Simulation summary

compound  space group  functional  remark  maximum zone-center phonon frequency (no LO-TO splitting) [cm-1]  observed
Ga2TeS2  I41md  r2SCANh  without LO-TO splitting  391  -
tetragonal HfSr₂O₄  P4₂/ncm  r2SCAN0  without LO-TO splitting  846  -
triclinic V₆Mg₂Cu₄O₂₁  P1  r2SCAN+U  without LO-TO splitting  996  -
dolomite-type MgSnB₂O₆  -  r2SCANh  without LO-TO splitting  1264  -
orthorhombic ZnCu₂SiS₄  -  r²SCAN  without LO-TO splitting  516  -
wolframite NbInO₄  -  HSE06  without LO-TO splitting  824  highest zone-centre phonon = 817 cm⁻¹ (powder, Raman spectroscopy)
orthorhombic Cd₂K₂Ge₂O₇  C222₁  PBE0  without LO-TO splitting  856  -
γ-Ca₂GeO₄  -  r2SCAN0  without LO-TO splitting  787  -
monoclinic HfSi₂O₆  C2/c  HSE06  without LO-TO splitting  1119  -
monoclinic V₂Mg₂CuO₈  P2₁/c  r2SCAN+U  without LO-TO splitting  933  -
La2CoGaO6  R-3  r²SCAN  without LO-TO splitting  720  -
BeTe  F-43m  r²SCAN  without LO-TO splitting  455  BeTe (F-43m): highest zone-centre phonon = 461 cm⁻¹ (film, Raman scattering)
pyrochlore Ti₂Sm₂O₇  -  r²SCAN  without LO-TO splitting  757  -
tetragonal Ti₂SrRaO₆  I4mm  HSE06  without LO-TO splitting  815  -
GaSe2  P-1  r2SCAN+D4  without LO-TO splitting  315  -
rhombohedral SnMnMg₂O₆  R3  r²SCAN  without LO-TO splitting  659  -